{"formula": "orthorhombic CuZn2Ge", "sg": "Pmm2, No. 25", "xc": "HSE06", "remark": "without LO-TO splitting", "highest zone-center phonon frequency [cm⁻¹]": 209}
{"formula": "delafossite CuGaO2", "sg": "R-3m, No. 166", "expt.": "highest zone-centre phonon 729 cm⁻¹ (rhombohedral delafossite, Raman spectroscopy)", "xc": "HSE06", "remark": "without LO-TO splitting", "highest zone-center phonon frequency [cm⁻¹]": 729}
{"formula": "tetragonal ZnIn2SiN4", "sg": "I-42m, No. 121", "case": "lattice fixed to that of ZnIn2GeN4", "xc": "HSE06", "remark": "without LO-TO splitting", "highest zone-center phonon frequency [cm⁻¹]": 752}
{"formula": "cubic YLaAl4", "sg": "F-43m, No. 216", "case": "lattice fixed to that of YScAl4", "xc": "HSE06", "remark": "without LO-TO splitting", "highest zone-center phonon frequency [cm⁻¹]": 427}
{"formula": "Pb2Mg2STe2Se", "sg": "Amm2", "xc": "PBEsol", "remark": "without LO-TO splitting", "highest zone-center phonon frequency [cm⁻¹]": 278}
{"formula": "orthorhombic MgY3N", "sg": "Pmmm, No. 47", "xc": "PET-OMat-S (machine-learned potential)", "remark": "without LO-TO splitting", "highest zone-center phonon frequency [cm⁻¹]": 365}
{"formula": "Ti2Co3NiAl6", "sg": "I4mm", "case": "at 3 GPa", "xc": "PBEsol", "remark": "without LO-TO splitting", "highest zone-center phonon frequency [cm⁻¹]": 396}
{"formula": "Rb2TeF4Br2", "sg": "I4/mmm", "xc": "PBEsol", "remark": "without LO-TO splitting", "highest zone-center phonon frequency [cm⁻¹]": 472}
{"formula": "Rb2TiCl4Br2", "sg": "I4/mmm", "xc": "PET-OMat-S+D3(BJ) (machine-learned potential)", "remark": "without LO-TO splitting", "highest zone-center phonon frequency [cm⁻¹]": 325}
{"formula": "orthorhombic Ti2VSi3", "sg": "Amm2, No. 38", "case": "external pressure of 4 GPa", "xc": "r²SCAN", "remark": "without LO-TO splitting", "highest zone-center phonon frequency [cm⁻¹]": 431}
{"formula": "orthorhombic BaNiO2", "sg": "Cmcm, No. 63", "case": "[001]–[010] shear strain: +3.6%", "xc": "r²SCAN", "remark": "without LO-TO splitting", "highest zone-center phonon frequency [cm⁻¹]": 604}
{"formula": "orthorhombic V3Ir5", "sg": "Amm2, No. 38", "xc": "PBEsol", "remark": "without LO-TO splitting", "highest zone-center phonon frequency [cm⁻¹]": 287}
{"formula": "hexagonal GeC", "sg": "P-6m2, No. 187", "case": "(0001) in-plane biaxial strain of -3%", "xc": "r²SCAN", "remark": "without LO-TO splitting", "highest zone-center phonon frequency [cm⁻¹]": 942}
{"formula": "rhombohedral ordered BaSe0.5Te0.5", "sg": "R-3m, No. 166", "case": "lattice fixed to that of Pb2SeTe", "xc": "r²SCAN", "remark": "without LO-TO splitting", "highest zone-center phonon frequency [cm⁻¹]": 156}
{"formula": "tetragonal HfNiGa", "sg": "I4mm, No. 107", "xc": "PBEsol", "remark": "without LO-TO splitting", "highest zone-center phonon frequency [cm⁻¹]": 206}
{"formula": "Mg2Cd2HgTe5", "sg": "R3m", "case": "-3.6% biaxial strain in the (0001) plane", "xc": "HSE06", "remark": "without LO-TO splitting", "highest zone-center phonon frequency [cm⁻¹]": 289}